DFT results

1. Ga₉Sc₂Zr (P4/mmm), Cᵢ[0], simulation box of 48 atoms: r2SCAN+SOC average DOS within approximately ±0.4 eV of the Fermi level 0.335 states/eV per atom
2. KMg₂NaP₂ (P4mm): TPSS theoretical maximum bandgap in the neighbourhood of the Fermi energy 1.662 eV, theoretical E_LUMO − E_HOMO 1.662 eV
3. tetragonal YNbO4 (I41/a), (001) surface, 10.9 Å film: HSE06 theoretical lowest direct band-gap energy E_dir 5.549 eV; vs experiment: bulk YNbO4 (monoclinic fergusonite, C2/c): band gap = 4.56 eV (powder, 300 K, diffuse reflectance)
4. GaInPSb (P3m1), As_Sb, sublattice concentration 1/9: HSE06 substitution energy -0.38 eV
5. Zn₃Zr₂(001) (Cmcm), film thickness 6.3 Å: LDA (remark: doubtful: it includes the strain energy of another functional's geometry) surface energy per unit area 2.21 J m⁻²
6. Se₂W (P6̄m2), Bi_W (site 1 of 3), sublattice concentration 1/12: r2SCAN theoretical E_LUMO − E_HOMO 0.000 eV
7. Ni₄Si(110) (I4/m), film thickness 7.7 Å: HSE06 theoretical band gap E_g 0.00 eV
8. Ag₂Ga₉Mg₃ (C2/m): HSE06 theoretical band gap E_g 0.00 eV
9. AgCa₂P₃Zn₂ (P6₃/mmc), P_Ag[0], simulation box of 48 atoms: r2SCAN average outward movement of the atoms coordinating the defect site 0.027 Å, largest displacement magnitude among host-lattice atoms 0.131 Å
10. AgIr₃Sn₄Sr₂ (P4̄m2): rev-vdW-DF2 average DOS within approximately ±0.4 eV of the Fermi level 0.612 states/eV per atom
11. Al₄NiPtRu₂ (P4mm): r2SCAN unit-cell parameter a 3.017 Å, c 11.57 Å
12. CGaHf₃ (Cmcm), Hfᵢ[0], simulation box of 30 atoms: PBEsol average DOS within approximately ±0.4 eV of the Fermi level 0.517 states/eV per atom
13. FeGe₃Ir₄La₂ (P4̄m2), Arᵢ[0], pure-element reservoirs, 30-atom supercell: PBEsol (remark: not the ground state) defect formation enthalpy ΔH_f 6.80 eV
14. Ga2PAs (R-3m), (0001) surface, 13.0 Å film: MS-B86bl theoretical band gap E_g 0.00 eV; vs experiment: bulk GaP0.5As0.5 (alloy, F-43m): band gap = 2.05 eV
15. Ti2RhPtCuAgAl2 (I-4): PET-OMat-S (machine-learned potential) mean atomic volume 15.0 A^3/atom
16. AlInN₄Y₂ (Pm): HSEsol theoretical maximum bandgap in the neighbourhood of the Fermi energy 1.946 eV, theoretical E_LUMO − E_HOMO 1.946 eV
17. Nb₅S₂ (P1̄), Sᵢ[0], simulation box of 28 atoms: HSEsol average DOS within approximately ±0.4 eV of the Fermi level 0.500 states/eV per atom
18. RbK2LaI6 (R3), neutral K vacancy (site 2 of 2), 30-atom cell: PBEsol theoretical maximum bandgap in the neighbourhood of the Fermi energy 3.251 eV, theoretical E_LUMO − E_HOMO 0.000 eV
19. Ag₅Pd₄ (C2/m), Cu_Pd (next to 8 Ag and 4 Pd), sublattice concentration 1/16: SG4 average DOS within approximately ±0.4 eV of the Fermi level 0.470 states/eV per atom
20. Ni4Zn, (110) film, about 12 Å thick ({210} on the underlying cubic axes), with Cu for the outermost Ni: PBEsol nearest-neighbor distance averaged over all atoms 2.440 Å, thickness t measured between outermost atomic centres 10.89 Å, first-neighbor distance from a substitutional site to the film's host atoms 2.435 Å
21. BiSTe(001) (C2/m), film thickness 11.3 Å: r2SCAN electron affinity (EA) 3.86 eV
22. ZrPdIn5 (P4/mmm), Pt substituting for Pd, 1 in 4: PBEsol average DOS within approximately ±0.4 eV of the Fermi level 0.474 states/eV per atom
23. AlInSc₄ (P6̄m2): r2SCAN average DOS within approximately ±0.2 eV of the Fermi level 1.258 states/eV per atom
24. Ga7SeN8 (Cm), close pair: LDA (remark: doubtful: it includes the strain energy of another functional's geometry) pair interaction energy (negative = attractive) -1.120 eV